Calculated properties

Crystal; Symmetry; System; expt.; Method; Remark; Result
rhombohedral TaSiC2; R3m, rhombohedral; -; -; GGA-PBEsol; -; "lattice parameter a 3.190 Å; lattice parameter c 16.57 Å"
cubic Mg2OsH6 (111); Fm-3m, cubic; 15.3 Å film; -; SCAN; doubtful: it includes the strain energy of another functional's geometry; surface energy 0.56 J/m²
Pt2GeSi; Pmc21; Ga substituting for Ge, 1 in 8; -; r2SCAN+SOC; doubtful: it includes the strain energy of another functional's geometry; energy of substitution -0.88 eV
ferroelectric LiTaO3; R3c; -; volume 10.56 Å³/atom (diffraction); GGA-PBEsol; -; cell volume per atom 10.5 Å^3/atom